2H graphite (C) was studied in rev-vdW-DF2, where its lattice constant a equals 2.466 Å, its c-axis lattice parameter equals 6.639 Å, its calculated density equals 2.283 g/cc, its average nearest-neighbor distance ⟨dNN⟩ equals 1.424 Å, its minimum first-shell coordination distance d_min of C equals 1.424 Å and its distance from C to its farthest first-shell neighbor equals 1.424 Å. Measurements on C (P63/mmc) find a = 2.46, c = 6.74 Å (graphite) and a density of 3.51 g/cm³ (lonsdaleite). CuPt-ordered In0.5Al0.5P in R3m (under 2 GPa) was studied in HSE06@PBE, where its calculated Eg^dir equals 2.558 eV. When In0.5Al0.5P (alloy, F-43m) is measured, the smallest direct gap is 2.69 eV (film, 5 K). Within optB88-vdW, TiHfCN in P4/mmm (remark: without LO-TO splitting) is found to have a highest-frequency Γ mode without LO–TO splitting of 616 cm⁻¹. Within LDA, YScTa2O8 in P2 is found to have a calculated Eg^dir of 4.073 eV. HfTiN in Cmmm (+2.4% uniaxial strain along [010]) was studied in PBE, where its DOS within ~0.2 eV of EF equals 0.490 states/eV per atom, its strain energy equals 8.371 meV per atom and its applied uniaxial stress (σ > 0 for tension) equals 7.518 GPa. Within PBE, LaNaO2 in R-3m (at the lattice parameters of LaCuO2) is found to have a calculated Eg^dir of 1.802 eV. SbFeO3 in R3m was studied in r2SCAN, where its lattice constant a equals 5.633 Å, its c-axis lattice parameter equals 7.121 Å, its calculated density equals 5.745 g/cc, its average nearest-neighbor distance ⟨dNN⟩ equals 1.940 Å, its minimum first-shell coordination distance d_min of Fe equals 1.918 Å and its distance from Fe to its farthest first-shell neighbor equals 1.918 Å. W3MoSe8 in Imm2 (-4.5% biaxial strain in the (010) plane, other dimensions held) was studied in PET-OMat-S+D3(BJ) (machine-learned potential), where its strain energy equals 62.76 meV per atom and its average in-plane stress (tensile positive) equals -12.31 GPa. W3Mn3Pt2 in P-6m2 (under biaxial strain of +1.5% in the (11-20) plane) was studied in PET-OMat-S (machine-learned potential), where its strain energy equals 8.581 meV per atom and its average in-plane stress (tensile positive) equals 6.021 GPa. ordered Sn0.5Si0.125Ge0.375 in Cm (under biaxial strain of -3% in the (001) plane) was studied in optB88-vdW, where its volume per atom equals 29.0 Å³/atom. ordered Pd2Ge0.5Sn0.5 in P-6m2 was studied in MACE-MPA-0 (machine-learned potential), where its frequency of the lowest Γ-point optical mode (negative values denote imaginary frequencies) equals -47.52 cm⁻¹. Within PBE+U, TlCrRhO4 in C2/c is found to have a lattice constant a of 5.983 Å, a cell parameter along the b axis of 8.158 Å, a c-axis lattice parameter of 16.89 Å and a β (conventional cell) of 98.20 degrees.